DFT results

tetragonal SnSb (P4/mmm) | DFT-PBE | volume: 29.7 Å³/atom; vs expt.: SnSb (Fm-3m): volume = 28.79 Å³/atom (diffraction)
tetragonal CoNi3 (I4/mmm), uniaxial strain ∥ [001]: +1% | DFT-PBEsol | a: 3.448 Å | c lattice constant: 7.044 Å | mass per unit volume: 9.322 g/cc | average distance from each atom to its closest neighbor: 2.438 Å | shortest center-to-vertex distance in the Co coordination polyhedron: 2.438 Å | largest Co–ligand distance in the first coordination shell: 2.464 Å